Computed values

Crystal & Space group & Case & Functional & Remark & Result & experiment \\
\hline
Li$_2$GeSSe$_2$ & Imm2, #44 & - & PET-MAD-S 1.6 (machine-learned potential) & - & heat of formation -0.9 eV atom⁻¹ & - \\
Ba$_3$PdAs$_4$ & Immm, #71 & - & BEEF-vdW & - & heat of formation -0.9 eV atom⁻¹ & - \\
LiSO$_3$F & C2/m, #12 & +1.5% biaxial strain in the (001) plane & r2SCAN+D3(BJ) & without LO-TO splitting & top zone-centre optical mode 1340 1/cm & - \\
YIn2Ga2N5 & Imm2 & - & PBEsol & - & direction-averaged hole mass m$_h$ (harmonic mean) 0.560 mₑ; polycrystalline shear modulus in the Voigt-Reuss-Hill approximation 44.62 GPa; VRH Young's modulus 121.5 GPa; Hill-averaged Poisson ratio 0.361; longitudinal wave velocity of the polycrystalline aggregate 5.756 km/s & - \\
YPtAuAg & F222 & - & HSE06 & - & DOS near E$_F$ (about ±0.4 eV) 0.324 states/eV per atom; highest Γ-point phonon frequency of the simulation cell 203.1 1/cm & - \\
PbO$_2$ & Pnnm, #58 & at 1.5 GPa & LDA & - & atomic volume 14 A^3/atom & PbO2 (P42/mnm) at ambient pressure: volume 13.88 Å³/atom (diffraction) \\
ordered Sc$_{0.75}$In$_{0.25}$N & I4/mmm, #139 & at 4.5 GPa & PET-OMat-S (machine-learned potential) & - & atomic volume 12 A^3/atom & - \\
BaSr$_2$WO$_6$ & C2/m, #12 & - & r2SCAN & - & mean nearest-neighbour (NN) distance of barium for a coordination number of 5 2.594 angstrom; mean nearest-neighbour (NN) distance of strontium for a coordination number of 5 2.524 angstrom & - \\
Al$_7$As$_5$Sb$_2$ & R3m, #160 & at 3 GPa & r2SCAN & - & lowest optical phonon frequency at Γ (imaginary shown as negative) 36.34 1/cm & - \\
MgIn$_2$Te$_4$ & I4/m, #87 & - & HSE06 & without LO-TO splitting & top zone-centre optical mode 220 1/cm & - \\
CdInAsS & R3m, #160 & on the lattice of CdInPS & r2SCAN & - & average nearest-neighbor distance 2.530 angstrom; As-site bond length averaged over the 4 nearest neighbours 2.562 angstrom & - \\
Ag$_2$Tl & Cm, #8 & on the lattice of Ag2Al & r2SCAN+D4 & - & DOS near E$_F$ (about ±0.2 eV) 0.251 states/eV per atom & - \\
HfFeNiSi$_2$ & I$\bar{4}$m2, #119 & -1.6% uniaxial strain along [001] & PBEsol & - & DOS near E$_F$ (about ±0.2 eV) 0.603 states/eV per atom; ΔE vs. the undeformed cell 2.804 meV atom⁻¹; uniaxial stress (+ tensile, − compressive) -3.865 GPa & - \\
calcite (CaCO$_3$) & - & +0.75% biaxial strain in the (10-10) plane & G0W0+BSE & - & exciton binding energy (lowest direct state) 3.098 eV; E$_X$ (lowest bright state) 7.300 eV; refractive index at 589 nm including excitonic effects 1.641 & unstrained CaCO3 (R-3c): refractive index 1.59 (powder, mean index) \\
ordered Ga$_{0.5}$Al$_{0.5}$N & Pmn2$_1$, #31 & - & DD-RSH-CAM & - & calculated minimum direct band gap 4.855 eV & - \\
WRu$_3$ & I4/mmm, #139 & - & r2SCAN & - & DOS near E$_F$ (about ±0.2 eV) 0.804 states/eV per atom; average v$_F$ 5.146 10⁵ m/s; free-carrier plasma energy averaged over all directions 6.907 eV; bare in-plane plasma frequency ω$_p$,ab 6.802 eV; intraband plasma frequency ω$_p$ (E ∥ c) 7.111 eV; mean ρ$_0$ × λ over crystal directions 6.274 10⁻¹⁶ Ω m² & - \\
Ca$_2$AuCu & Amm2, #38 & - & r2SCAN & - & electron-phonon resistivity at 300 K 12 μΩ cm & - \\
Ta$_4$Pd & Fmmm, #69 & - & HISS & - & atomic volume 17 A^3/atom & - \\
hexagonal WO3 & P6/mmm & - & r2SCAN & - & atomic volume 15 A^3/atom & volume 14.99 Å³/atom (diffraction) \\
PbSi$_7$ & R3, #146 & - & PBEsol & - & incompressibility 72 GPa & - \\
ZrOsSi & P$\bar{6}$2m, #189 & - & HISS & - & DOS near E$_F$ (about ±0.2 eV) 0.379 states/eV per atom & - \\
SrAgIn2Ge & I4mm & - & SevenNet-l3i5 (machine-learned potential) & - & heat of formation -0.3 eV atom⁻¹ & - \\
HgHf$_2$Ti & P4/mmm, #123 & on the lattice of MgHf2Ti & HSE06 & without LO-TO splitting & top zone-centre optical mode 220 1/cm & - \\
NiAs-type MgTe & P63/mmc & - & r2SCAN & without LO-TO splitting & top zone-centre optical mode 308 1/cm & - \\